1. ordered Sn0.4375Ge0.125Si0.4375 (No. 156), pressurized to 2 GPa: GFN1-xTB (tight binding) volume 26 Å³/atom
2. Ga2InN2Sb (No. 44): PBEsol volume 17 Å³/atom
3. ordered InAs0.25P0.75 (No. 8), ordered, space group Cm, 46% unlike pairs: PBE volume 27 Å³/atom
4. CGe3Sn4 (No. 6): PBE density 5.553 g/cm³, mean distance to the nearest neighbour 2.372 Å, lattice constant a 7.244 Å, lattice constant b 4.147 Å, lattice constant c 7.433 Å, β of the conventional cell 109.3 °
5. copper gallium sulfide (No. 123), +3% uniaxial deformation along [001], cell otherwise fixed: CHGNet 0.3.0 (machine-learned potential) (remark: without LO-TO splitting) top optical phonon 107 cm-1; vs experiment: unstrained CuGaS2 (chalcopyrite, I-42d): highest zone-centre phonon = 372 cm⁻¹ (Raman spectroscopy)
6. GePdPtSi (No. 6): PBEsol lattice constant a 5.675 Å, lattice constant b 3.573 Å, lattice constant c 6.062 Å, density 10.87 g/cm³, mean distance to the nearest neighbour 2.458 Å
7. NdLu2CrSe6 (P21/m): PBE lattice constant a 11.17 Å, lattice constant b 3.994 Å, lattice constant c 11.48 Å, β of the conventional cell 108.7 °
8. AlBiO2Te (No. 107): LDA calculated band gap 0.0 eV
9. AsSbSi2Te5 (No. 156): optB88-vdW energy of formation 0.0 eV/atom
10. GeSbSc3Se7 (No. 156): r²SCAN mean electron mass 1.45 m_e
11. CrZrF6 (Fm-3m): r²SCAN net moment 0.5 μB/atom
12. ordered CdS0.25Se0.25Te0.5 (No. 156), biaxial ε_∥ = -1.5%, (0001) plane: r²SCAN volume 31 Å³/atom